Calculations on BiSbSTeSe in Cm with rVV10 yield a theoretical Eg of 0.21 eV. With HSE06+D3(BJ), we obtain for LiZnCl3 in Cmc21 a V/N of 21.0 Å3/atom. With PBEsol, we obtain for ordered RhBiSe0.75S0.25 in R3 (under uniaxial strain of +1.6% in the [11-20] direction) (remark: without LO-TO splitting) a maximum zone-center phonon frequency (no LO-TO splitting) of 287 cm⁻¹. Calculations on CdTa2O6 (cadmium metatantalate) in C2/m with DD-r2SCANH yield a theoretical min. direct gap of 6.425 eV. Calculations on LaZnPO in R-3m with HSE03 yield a V/N of 18.5 Å3/atom. Calculations on GaAlB3N5 in R3m (-0.75% biaxial strain in the (0001) plane) with HSE06 yield a V/N of 7.7 Å3/atom. Calculations on Al2Tl2SSe3 in P3m1 with optPBE-vdW yield a formation enthalpy of -0.78 eV/atom. Calculations on MgY2GeN4 in I-42m with G0W0+BSE yield an index of refraction at 589 nm (excitons included) of 2.516. Calculations on Ra4S3O in C2/m with PET-MAD-S 1.6+D3(BJ) (machine-learned potential) yield a maximum zone-centre phonon frequency ω_max of the modelled cell of 315.6 cm⁻¹ and a mixing enthalpy with respect to P63/mmc RaO and P63/mmc RaS of 82.36 meV per atom. With r2SCAN, we obtain for Cs2AgAs in Cmcm ((001)-plane biaxial strain: +4.5%, cell clamped out of plane) (remark: doubtful) a ⟨ε∞⟩ of 5.974 and a directionally averaged long-wavelength refractive index of 2.444. Calculations on AsP3 in P1 with rVV10 yield a unit-cell parameter a of 3.498 Å, a c-axis length of 5.710 Å, a density ρ of 3.265 g/cm3, a nearest-neighbor distance averaged over all atoms of 2.322 Å and an As–neighbour distance averaged over the 3 closest atoms of 2.431 Å. With DD-r2SCANH, we obtain for Ti3Si4C7 in R3m (biaxially strained by -1% in the (10-10) plane) a theoretical min. direct gap of 1.898 eV. Calculations on Ta2WB4 in Immm with PBEsol yield a lowest ω_opt(Γ) (< 0 if imaginary) of 120.0 cm⁻¹. Calculations on BaSnS3 in C2/m with HSEsol (remark: without LO-TO splitting) yield a maximum zone-center phonon frequency (no LO-TO splitting) of 361 cm⁻¹. With PET-OMat-S (machine-learned potential), we obtain for Ti3Sn in Pm-3m ((001)-plane biaxial strain: +1.6%, cell clamped out of plane) (remark: without LO-TO splitting) a maximum zone-center phonon frequency (no LO-TO splitting) of 229 cm⁻¹. Calculations on δ′-niobium(III) nitride with HSE06 yield a theoretical Eg of 0.00 eV. Experiment gives NbN (phase not stated) a band gap of 0 eV (a metal, no gap). Calculations on RbCd4P2Bi in R-3m with r2SCAN yield a V/N of 28.2 Å3/atom. Calculations on Pt4Ni6LiAu in I4/mmm with vdW-DF yield a magnetic moment of 0.35 Bohr magnetons per atom. Calculations on Ca5Bi2O2 in P4/mmm with PBEsol (remark: doubtful) yield a static dielectric constant κ of 21.9. Calculations on B3PAsSb in Cm (+1.6% uniaxial deformation along [100], cell otherwise fixed) with r2SCAN yield a nearest-neighbor distance averaged over all atoms of 2.041 Å, a distance from antimony to the closest atom in its first coordination shell of 2.218 Å and a longest Sb–neighbour distance in the first coordination sphere of 2.304 Å. Calculations on Mg5TiSn2 in C222 with PBEsol yield a magnetic moment of 0.11 Bohr magnetons per atom. With MACE-MPA-0 (machine-learned potential), we obtain for Sn2PbSSeTe in I4mm a mixing enthalpy with respect to I4mm Pb3SSeTe and I4mm Sn3SSeTe of -10.96 meV per atom. With HSE06, we obtain for BaSrAgZn in R3m a V/N of 39.2 Å3/atom. With r2SCAN+D3(BJ)-ATM, we obtain for ordered SrHf0.5Zr0.5O3 in Cm a maximum zone-centre phonon frequency ω_max of the modelled cell of 663.0 cm⁻¹ and a mixing enthalpy with respect to C2/m SrZrO3 and C2/m SrHfO3 of 0.198 meV per atom. Calculations on MgLa2HfO6 in R-3 with HSE06 (remark: without LO-TO splitting) yield a maximum zone-center phonon frequency (no LO-TO splitting) of 721 cm⁻¹. With r2SCAN, we obtain for NiAu in P4/nmm (8 GPa) a theoretical Eg of 0.00 eV. With r2SCAN, we obtain for Ag3CuCl4 in I-42m (biaxially strained by +1.2% in the (100) plane) a theoretical Eg of 0.75 eV. With PBEsol, we obtain for Al2Te4Se in I4/m (remark: doubtful) a ⟨ε∞⟩ of 15.28 and a directionally averaged long-wavelength refractive index of 3.909. With RS-DDH, we obtain for ZnCd2Se3 in P3m1 a theoretical min. direct gap of 1.646 eV. As measured, ZnCd2Se3 (alloy, P63mc) has a band gap of 1.99 eV (295 K, photoluminescence). Calculations on ordered SnSSe0.5Te0.5 in P3m1 (under uniaxial strain of +1% in the [1-100] direction) with rVV10 yield a lowest ω_opt(Γ) (< 0 if imaginary) of 24.17 cm⁻¹. Calculations on MgZn2Se2Te in P3m1 with MS2 yield a V/N of 25.8 Å3/atom. Calculations on In2H2O2SeS in Pm with LDA (remark: doubtful) yield a hole effective mass (harmonic mean over directions) of 0.424 m_0.